DFT results

When unstrained Ga2MnSe4 (I-4) is measured, the ordered moment is 4.8 μB (for Mn, neutron powder diffraction at 4.2 and 3 K). DFT-HSE06 predicts that defect chalcopyrite Ga2MnSe4 (-1.2% biaxial strain in the (001) plane) has a maximum local spin moment of 4.543 μ_B, a ΔE vs. the undeformed cell of 1.016 meV/atom and an average of the two in-plane principal stresses (tension taken as positive) of -0.541 GPa.
LDA+SOC predicts that BiFrN2 (Fd-3m) has a volume of 26.4 Å3/atom.